Mn(NH2)2 (I-42d) by the RPA on the spins' coupling (on r2SCAN+U's orbitals) -> RPA energy gain of ferromagnetic over antiparallel alignment -81 meV per magnetic atom, exchange coupling J through a single anion (RPA) -20.3 meV
TcMn4Os5 (P4/mmm) by DFT-PBEsol -> rigidity modulus 182 GPa, Young's modulus of elasticity 453 GPa
TiGa3Si2 (Pmmn) by DFT-r2SCAN -> volumetric mass density 5.39 g cm⁻³, formation energy ΔEcp relative to the most competing phases 95 meV per atom, energy of cohesion 3.94 eV atom⁻¹, total DOS at the Fermi energy 0.33 per eV per atom
SrAlSbO4 (Pccn) by DFT-r2SCAN -> mean atomic volume 15.7 Å³/atom
iron(II) bromide (Pnma) by r2SCAN+U+rVV10 -> mean atomic volume 25.1 Å³/atom [lab value: FeBr2 (P-3m1): volume 25.63 Å³/atom (293 K, diffraction)]
Tm2BeSi3 (Fmmm) by DFT-r2SCAN -> volumetric mass density 6.97 g cm⁻³, formation energy ΔEcp relative to the most competing phases 12 meV per atom, total DOS at the Fermi energy 0.19 per eV per atom
MgBeTe2 (I-42d), (102) surface by r2SCAN+rVV10 -> ionization energy 5.76 eV
(02-21)-oriented ZrTi2Mn3 surface (R3m) by DFT-r2SCAN -> E_surf 1.85 J m⁻²
RuAu3P3 (P-1) by r2SCAN+rVV10 -> volumetric mass density 11.41 g cm⁻³, formation energy ΔEcp relative to the most competing phases 100 meV per atom, energy of cohesion 4.36 eV atom⁻¹, total DOS at the Fermi energy 0.17 per eV per atom
Ti3CrSn8 (C2), (001) surface by DFT-r2SCAN -> E_surf 0.86 J m⁻²
RaBaSiO4 (Pnma) by DFT-r2SCAN -> bulk modulus B0 79 GPa
LiNb3V8In4 (Pm-3m) by DFT-r2SCAN -> formation energy -0.02 eV atom⁻¹
Zr2Te3F2 (P-1), no spin by r2SCAN+rVV10 -> volumetric mass density 5.45 g cm⁻³, energy of cohesion 5.11 eV atom⁻¹, total DOS at the Fermi energy 0.109 per eV per atom
monoclinic vanadium sesquioxide, element: V by PBEsol+U+V (U and V by linear response) -> maximum atomic moment m_max within PBEsol+U+V 1.50 μB
(201)-oriented PdTl surface (P213) by DFT-r2SCAN -> vacuum work function 4.03 eV
Sc2WTe5 (P312) by r2SCAN+rVV10 -> volumetric mass density 6.50 g cm⁻³, formation energy ΔEcp relative to the most competing phases 53 meV per atom, energy of cohesion 4.56 eV atom⁻¹, total DOS at the Fermi energy 0.08 per eV per atom
Co9Al (P4/m), compare: mixture by DFT (LDA) -> volume V calculated within the local density approximation (LDA) 10.24 Å³/atom, LDA formation energy -0.087 eV atom⁻¹, maximum atomic moment m_max within the LDA 1.46 μB
La2Zn3P4 (P-3m1) by r2SCAN+rVV10 -> formation energy -0.97 eV atom⁻¹
Co2Al2Si (P-4c2) by DFT-r2SCAN -> volumetric mass density 5.37 g cm⁻³, formation energy ΔEcp relative to the most competing phases 184 meV per atom, energy of cohesion 4.55 eV atom⁻¹, total DOS at the Fermi energy 0.27 per eV per atom
Ba3TiN3 (P63/m) by DFT-r2SCAN -> volumetric mass density 4.20 g cm⁻³, formation energy ΔEcp relative to the most competing phases 156 meV per atom, energy of cohesion 4.58 eV atom⁻¹, total DOS at the Fermi energy 0.16 per eV per atom
YNiCoO4 (P21/m) by r2SCAN+U -> largest atomic magnetic moment 2.54 μB, abs((N_↑ − N_↓)/(N_↑ + N_↓)) at EF 100 %
SrTi3O4 (Ama2) by r2SCAN+U -> largest atomic magnetic moment 0.71 μB, saturation magnetic polarisation Js 0.00 T
YSbSe4 (C2/m) by r2SCAN+rVV10 -> volumetric mass density 5.39 g cm⁻³, formation energy ΔEcp relative to the most competing phases 12 meV per atom, energy of cohesion 4.03 eV atom⁻¹
HfMnNiZn2Ge4 (Cm) by DFT-r2SCAN (remark: the magnetic order is undecided) -> largest atomic magnetic moment 3.46 μB, saturation magnetic polarisation Js 0.24 T, abs((N_↑ − N_↓)/(N_↑ + N_↓)) at EF 16 %, min(E_non-FM) − EFM 1 meV per magnetic atom